{"compound": "Li2HgSiS2Se2", "space_group": "Fmm2", "method": "TASK", "computed band gap [eV]": 2.2}
{"compound": "CsSrBi", "space_group": "P4/nmm", "method": "HLE16", "directionally averaged hole effective mass (harmonic mean) [m0]": 1.608, "optical transition energy (median) [eV]": 3.629}
{"compound": "W2Ir4CuNi", "space_group": "P4/nmm", "system": "-1.5% biaxial strain in the (001) plane", "method": "PBEsol", "N(E) within ~0.4 eV of EF [states/eV per atom]": 0.681, "strain-induced change in total energy [meV/atom]": 8.071, "mean in-plane stress σ∥ (positive = tensile) [GPa]": -6.476}
{"compound": "HfFe2", "space_group": "No. 227", "method": "PBEsol+DMFT", "largest long-lived d-shell local moment in the paramagnetic state [μ_B]": 0.755, "max. instantaneous d moment [μ_B]": 1.938, "m*/m_band": 1.916}
{"compound": "CuCdGe2As4", "space_group": "No. 82", "system": "(001) biaxial strain, ε = -2.4%", "method": "HSE06", "remark": "doubtful: the average over energy may be far from the value at the Fermi level itself, and can even change the other way", "N(E) within ~0.2 eV of EF [states/eV per atom]": 0.349}
{"compound": "UFeGa5", "space_group": "No. 123", "method": "PBEsol", "volume per atom [Å3/atom]": 17}
{"compound": "Tl2SbBi", "space_group": "No. 115", "method": "PBEsol", "volume per atom [Å3/atom]": 38}
{"compound": "chalcopyrite ZGP", "space_group": "No. 122", "system": "(110) biaxial strain, ε = -0.5%", "measured": "unstrained ZnGeP2 (chalcopyrite, I-42d): smallest direct gap 2.34 eV (298 K, at Gamma)", "method": "GAM", "computed lowest direct bandgap [eV]": 1.772}
{"compound": "Pt3Fe3Cu2", "space_group": "Cmmm", "method": "PET-OMat-S (machine-learned potential)", "G_VRH [GPa]": 65.04, "VRH Young's modulus [GPa]": 173.7, "ν_VRH": 0.335, "isotropic aggregate VP [km/s]": 4.410, "isotropic aggregate VS [km/s]": 2.196, "elastic Debye temperature θD [K]": 307.8}
{"compound": "VPt", "space_group": "Pm-3m", "method": "r²SCAN+rVV10", "remark": "doubtful", "index of refraction at 589 nm": 1.616}
{"compound": "C4N5S3", "space_group": "No. 2", "method": "LDA", "N(E) within ~0.4 eV of EF [states/eV per atom]": 0.170}
{"compound": "ZnMg2S2Se", "space_group": "No. 5", "method": "PBEsol", "ΔHf [eV atom⁻¹]": -1.1}
{"compound": "CH4", "space_group": "I-43m", "system": "at 1.5 GPa", "method": "HSE06+D3", "remark": "doubtful: two programs disagree under rVV10", "volume per atom [Å3/atom]": 8}
{"compound": "ordered Sr0.5Ca0.5Y2O4", "space_group": "No. 216", "system": "(001) biaxial strain, ε = -0.8%", "method": "r2SCAN", "computed band gap [eV]": 4.6}
{"compound": "MnFe8Pt2Pd", "space_group": "No. 38", "method": "r2SCAN", "remark": "not the ground state", "ΔHf [eV atom⁻¹]": -0.1}
{"compound": "carbon ditelluride", "space_group": "No. 205", "method": "LAK", "remark": "doubtful: it includes the strain energy of another functional's geometry", "ΔE relative to Ibam [meV/atom]": 665.8}
{"compound": "Cu3AsTe4", "space_group": "I-42m", "system": "+1.5% shear strain between [110] and [001]", "method": "HSE06", "computed band gap [eV]": 0.0}
{"compound": "B2 RhTi", "space_group": "Pm-3m", "method": "HSE06", "N(E) within ~0.2 eV of EF [states/eV per atom]": 0.869, "average vF [10⁵ m/s]": 5.992}
{"compound": "Ti2Ag3", "space_group": "No. 139", "system": "under 10 GPa pressure", "method": "rMS-RPBEl", "net spin moment [Bohr magnetons per atom]": 0.4}
{"compound": "LiAgSi2", "space_group": "No. 187", "method": "optPBE-vdW", "ΔHf [eV atom⁻¹]": 0.6}
{"compound": "SnPtO4", "space_group": "No. 65", "system": "(100) biaxial strain, ε = -0.75%", "method": "r2SCAN", "strain-induced change in total energy [meV/atom]": 2.450, "mean in-plane stress σ∥ (positive = tensile) [GPa]": -4.644}
{"compound": "Ag3In2", "space_group": "No. 12", "method": "HSE06", "N(E) within ~0.2 eV of EF [states/eV per atom]": 0.239}
{"compound": "Mo3S4Se2", "space_group": "No. 8", "system": "under 4 GPa pressure", "method": "PET-MAD-S 1.6+D3(BJ) (machine-learned potential)", "volume per atom [Å3/atom]": 17}
{"compound": "AuPbAs", "space_group": "No. 198", "method": "HSE06", "computed band gap [eV]": 0.0}
{"compound": "GaAl2Bi3", "space_group": "P3m1", "method": "MGGAC", "electron effective mass [m0]": 0.02}
{"compound": "MnCu5Sb", "space_group": "No. 123", "method": "PBEsol+DMFT", "largest long-lived d-shell local moment in the paramagnetic state [μ_B]": 3.505, "max. instantaneous d moment [μ_B]": 3.634}
{"compound": "Sc2CoAs", "space_group": "No. 38", "system": "(010) biaxial strain, ε = -1.2%", "method": "MACE-MPA-0 (machine-learned potential)", "volume per atom [Å3/atom]": 17}
{"compound": "Ca2CdPSb", "space_group": "No. 36", "method": "r2SCAN", "volume per atom [Å3/atom]": 27}
{"compound": "ScSF", "space_group": "No. 129", "method": "r2SCAN", "G_VRH [GPa]": 64.34, "VRH Young's modulus [GPa]": 165.3, "C11 [GPa]": 205.6, "C12 [GPa]": 97.53, "C13 [GPa]": 83.84}
{"compound": "ordered Mg0.5Cd0.5Se", "space_group": "No. 123", "method": "r²SCAN+D4", "volume per atom [Å3/atom]": 22}
{"compound": "La4PdO7", "space_group": "C2/m", "system": "-3% uniaxial strain along [100]", "measured": "La4PdO7 (C2/m): a = 13.469, b = 4.026, c = 9.448 Å (diffraction, on the paper's own axes)", "method": "r2SCAN", "lattice parameter along the a axis [Å]": 13.00, "unit cell dimension b [Å]": 4.105, "c-axis length [Å]": 9.318, "theoretical density [g/cc]": 6.972, "mean nearest-neighbour distance [Å]": 2.236, "minimum first-shell coordination distance d_min of O [Å]": 2.013}
{"compound": "FeRuGa", "space_group": "Cm", "method": "PBEsol", "remark": "not the ground state", "computed band gap [eV]": 0.0}